First-principles data

We ran HSE03 on cubic aluminum arsenide and found that its calculated band gap is 1.95 eV. Measurements on AlAs (F-43m) find a band gap of 2.2 eV (0 K).
When Nb substituting for Mo in TaMoS4 (P-6m2) (1 in 4) is calculated with GGA-PBEsol (remark: doubtful: it includes the strain energy of another functional's geometry), the substitution energy is -0.62 eV.
We ran r²SCAN+D3(BJ) on MoNbReS6 (Cm, monoclinic) and found that its volume is 18.1 Å³ per atom.
When neutral v_N (site 1 of 3) in Hf4N5Zr (R-3m, rhombohedral) (30-atom cell, from the pure elements) is calculated with GGA-PBEsol, the formation energy is 3.58 eV.
We ran LDA on Se_Cl in KCl (potassium chloride) (Immm, orthorhombic) (under -1% of biaxial strain in the (110) plane, 1 in 16) and found that its net spin moment of the cell is 1 μB and its largest spin moment on one atom is 0.482 μB.
We ran GGA-PBE on a slab model of the (001) surface of Cr (chromium) (about 10 Å thick) (remark: doubtful) and found that its work function is 3.66 eV.
We ran GGA-PBEsol on a neutral Cu interstitial in SbFeSe3 (R3) (30-atom cell) and found that its largest shift of a host atom is 0.307 Å.
When Fe_In in zinc-blende indium antimonide (1 in 16) is calculated with GGA-PBEsol, the net spin moment of the cell is 3 μB and the largest spin moment on one atom is 2.589 μB.
We ran MACE-MPA-0 (machine-learned potential) on Zn_Ga (site 2 of 3) in Al5As8Ga3 (P3m1, trigonal) (1 in 9) and found that its substitution energy is 0.64 eV.
We ran GLLB-SC on the (110) surface of chalcopyrite CuGaS2 (I-42d) (7.5 Å film) and found that its calculated smallest direct gap is 3.051 eV. When bulk CuGaS2 (chalcopyrite, I-42d) is measured, the band gap is 2.53 eV (298 K, direct).
When a Ga2S2Se(010) slab (Cc, monoclinic) (9.8 Å film) is calculated with HSE06@PBE, the ionization energy is 6.67 eV.
We ran r²SCAN on a rutile titanium dioxide(100) slab (P4_2/mnm, tetragonal) (9.2 Å film) and found that its surface energy is 0.91 J/m². Measurements on TiO2 (rutile, P42/mnm) find a mean surface energy of 2.2 J/m² (calorimetry).
When a two-dimensional structure of GaInSeTe (Cm, monoclinic) (2 layers) is calculated with HSE06@PBE, the calculated band gap is 1.36 eV.
We ran PBE+D3(BJ) on a two-dimensional structure of Ga2SSe (P-3m1, trigonal) (1 layer) and found that its cleavage energy is 0.29 J/m².
When a CoGeNiSi(010) slab (Pmc2_1, orthorhombic) (5.9 Å film) is calculated with GGA-PBE, the density of states within about 0.2 eV of the Fermi level is 0.532 states/eV per atom.
We ran HSE06 on In3PAs2 (I-4m2) (under -1.5% of biaxial strain in the (001) plane) and found that its calculated widest gap near the Fermi level is 0.839 eV and its calculated gap between filled and empty levels is 0.839 eV. In the lab, unstrained In3PAs2 (alloy, F-43m) shows a band gap of 0.7 eV (0 K, transmission edge and photoluminescence).
When a sheet of 3R-MoSe2 (R3m) (3 layers) is calculated with optB86b-vdW (remark: doubtful), the ionization energy is 5.02 eV.
When zinc-blende GeSi is calculated with GGA-PBEsol, the volume is 21.2 Å³ per atom.
When Ga5P4Sb (Imm2, orthorhombic) is calculated with GGA-PBEsol (remark: doubtful: it includes the strain energy of another functional's geometry), the formation energy is -0.30 eV per atom.
We ran GGA-PBEsol on the (010) surface of In3Al2P4Sb (Cm) (6.2 Å film) and found that its ionization energy is 5.28 eV.
We ran HSE06@PBE on a (110) slab of NaC (sodium carbide) (I4_1/acd, tetragonal) (11.9 Å film) and found that its calculated smallest direct gap is 4.418 eV.
When Cd substituting for Tl in CsTlClBr (P4mm) (1 in 8) is calculated with HSE06, the calculated widest gap near the Fermi level is 1.374 eV, the calculated gap between filled and empty levels is 1.075 eV, the net spin moment of the cell is 1 μB and the largest spin moment on one atom is 0.348 μB.
When Sn_Ti (site 3 of 3) in Hf2N7Ti5 (P-1, triclinic) (1 in 10) is calculated with GGA-PBE, the density of states within about 0.4 eV of the Fermi level is 0.377 states/eV per atom.
When a two-dimensional structure of Bi3SbSe5Te is calculated with GGA-PBE (remark: doubtful: it includes the strain energy of another functional's geometry), the energy of mixing from Bi3SbTe6 and Bi3SbSe6 as such sheets is 18.59 meV/atom.
We ran PET-MAD-S 1.6 (machine-learned potential) on C4NbTi3 (R-3m, rhombohedral) and found that its bulk modulus is 247 GPa.
We ran r²SCAN on a B3 magnesium selenide(110) slab (4.2 Å film) and found that its ionization energy is 6.72 eV.
When In substituting for Si in NiSi2 (Fm-3m) (1 in 16) is calculated with GGA-PBEsol, the density of states within about 0.4 eV of the Fermi level is 0.277 states/eV per atom.
We ran HSE06 on a two-dimensional structure of SSeSn (P3m1, trigonal) (3 layers) (remark: doubtful) and found that its ionization energy is 6.35 eV.
We ran r²SCAN on a two-dimensional structure of Bi2Sb4Se3Te6 and found that its ionization energy is 5.30 eV.
We ran GGA-PBE on a two-dimensional structure of Se6Sn2Zr (remark: doubtful: the gap is so narrow that the bands may be inverted) and found that its hole mass (harmonic mean over directions) is 0.224 m_e.
When an InN4ScY2(100) slab (I4/mmm, tetragonal) (9.5 Å film) is calculated with LDA, the ionization energy is 3.55 eV.
When a two-dimensional structure of InS (indium monosulfide) (P-6m2, hexagonal) (4 layers) is calculated with PBE+D3(BJ), the mean distance to the nearest neighbour is 2.529 Å, the height between the outermost atoms is 29.26 Å and the mean spacing of the layers is 8.027 Å.